Calculated properties

DFT (PBEsol) predicts that the (11-20) surface of wurtzite InSb (space group P63mc) (4.7 Å film) has a calculated minimum direct band gap of 1.377 eV. Measurements on bulk InSb (zincblende, F-43m) find a band gap of 0.18 eV (298 K). DFT (PBEsol) predicts that trigonal InGaAsSb (space group #156) has a volume per atom of 28.3 Å^3/atom. revPBE+D3 gives Ga8Se5S3 (space group Cm) a calculated minimum direct band gap of 1.234 eV. SevenNet-0+D3(BJ) (machine-learned potential) gives a freestanding sheet of monoclinic HfSnS2Se2 (space group #10) (layer count 1) an energy of cleavage of 0.34 J m-2. r2SCAN meta-GGA gives tetragonal Cr2Tl(100) surface (space group #139) (4.5 Å slab) (remark: doubtful) a density of states N(E) averaged over approximately E_F ± 0.2 eV of 0.676 states/eV per atom. r2SCAN+SOC predicts that monoclinic HfW2ZrSi4 (space group #6) (remark: doubtful: it includes the strain energy of another functional's geometry) has an E_form of -0.37 eV per atom. DFT-LDA gives cubic Sr2CoH6(111) surface (space group #225) (4.3 Å slab) a workfunction of 1.06 eV. SevenNet-0+D3(BJ) (machine-learned potential) gives orthorhombic tantalum(V) oxide (space group #65) a volume per atom of 14.0 Å^3/atom. In the lab, Ta2O5 (Pmmm) shows a volume of 12.73 Å³/atom (diffraction). r2SCAN meta-GGA predicts that orthorhombic In2NAs(100) surface (space group #31) (7.8 Å slab) has an IP of 5.32 eV. revPBE predicts that chlorine substituting for oxygen (site 2 of 3) in monoclinic SnSi2O6 (space group #5) (1/24 substitution) (remark: doubtful: it includes the strain energy of another functional's geometry) has a substitution energy of 4.01 eV. PBE+D3(BJ) predicts that rhombohedral zinc aluminum sulfide (space group #160) has a cell length a of 3.644 angstrom, a unit-cell edge length c of 69.70 angstrom, a volumetric mass density of 3.077 g cm⁻³, a mean nearest-neighbor separation of 2.291 angstrom and a mean interlayer distance of 11.62 angstrom. In the lab, ZnAl2S4 (β', P63mc) shows a density of 2.63 g/cm³ (298 K). HSEsol predicts that zinc-blende SiGe(110) surface (7.9 Å thick hydrogen-passivated film) has an IP of 5.05 eV. DFT-LDA predicts that rhombohedral Al2NP(11-20) surface (space group #160) (3.5 Å slab) has an electron affinity of 3.18 eV. HSE06@PBE predicts that a freestanding sheet of rhombohedral gallium monosulfide (space group #160) (2 layers thick) has a calculated band gap of 2.82 eV. When GaS (3-layer polytype, R3m) is measured, the band gap is 2.53 eV (nanostructure, optical). DFT (PBE) gives MnP-type PdSn(001) surface (6.3 Å slab) (remark: doubtful: it includes the strain energy of another functional's geometry) a surface formation energy of 0.91 J m-2. DFT (PBE) predicts that orthorhombic GeSiO4(010) surface (space group #65) (6.1 Å slab) has a calculated minimum direct band gap of 2.208 eV. DFT-LDA gives orthorhombic MnCoAlIn (space group #74) a net magnetic moment μ of 0.64 μB/atom. DFT (PBE) gives the (11-20) surface of MgZnO2 (space group P3m1) (4.9 Å film) a mean nearest-neighbor separation of 1.926 angstrom, a vertical distance between the film's topmost and bottommost nuclei of 3.324 angstrom and a minimum distance between any two atoms of 1.887 angstrom. r2SCAN meta-GGA predicts that the (110) surface of zinc-blende InP (space group F-43m) (10.5 Å film) has an IP of 5.42 eV. Experimentally, it has an ionisation energy of 5.85 eV ((110) face, photoemission). MACE-MPA-0 (machine-learned potential) gives tetragonal NiPtCo2Al8 (space group #89) an E_form of -0.51 eV per atom. DFT (PBE) gives a neutral niobium antisite on the phosphorus site (next to 2 Nb and 4 Ta) in orthorhombic TaNbP2 (space group #44) (36-site supercell, all Δμ = 0 relative to the elemental phases) a formation energy E_f of 4.98 eV. PET-MAD-S 1.6 (machine-learned potential) gives tetragonal ZrInN2 (space group #123) a bulk modulus B of 207 GPa. DFT (PBE) predicts that rhombohedral CoNiSi4(11-20) surface (space group #166) (3.8 Å slab) has a surface formation energy of 1.45 J m-2. DFT (PBEsol) gives monoclinic V2SbTeS(010) surface (space group #11) (9.9 Å slab) a mean nearest-neighbor separation of 2.417 angstrom, a vertical distance between the film's topmost and bottommost nuclei of 9.361 angstrom and a minimum distance between any two atoms of 2.256 angstrom.